formula	symmetry	system	functional	remark	result	lab value
BiSb3SeTe5	Cm	sheet, 2 layers	PBE+D3(BJ)	doubtful	electron affinity (EA) 4.27 eV	-
C5 Ge1 Si5 Sn1	#156	Ga dopant on a Si site (site 1 of 5), 1 out of 15	PBEsol	-	substitutional energy 0.25 eV	-
cubic Laves phase ScCo2	-	-	PBE	-	cell parameter a 6.901 Å	a = 6.928 Å (MgCu2 type)
cubic InP	#216	-	LDA	-	volume 24.9 Å³/atom	volume 25.03 Å³/atom (diffraction)
Cl2 K1 Rb1(1 1 0) surface	#123	6.3 Å thick layer	PBE	doubtful: it includes the strain energy of another functional's geometry	E_surf 0.07 J/m^2	-
Co9 Ta2 Ti1	#156	-	PBEsol	-	cell parameter a 4.636 Å; lattice parameter c 7.536 Å	-
CuPt-ordered InGaSb2(11-20) surface	-	6.7 Å thick layer	LDA	doubtful: it includes the strain energy of another functional's geometry	E_surf 0.57 J/m^2	-
Al2 C2 Nb3 Ti1	#156	P dopant on a C site (next to 6 Nb), 1 out of 8	r2SCAN	doubtful	substitutional energy 1.84 eV	-